Simulation summary

DFT-PBEsol gives β-Zn2V2O7 a highest Γ-point phonon frequency of the simulation cell of 896.7 cm⁻¹. MS0 predicts that Sn2TiO4 (space group P42/mbc) has a calculated widest gap in the density of states around E_F of 1.310 eV and a calculated gap between the highest occupied and lowest unoccupied levels of 1.310 eV. Experiment gives it a band gap of 1.5 eV (powder, surface photovoltage spectroscopy).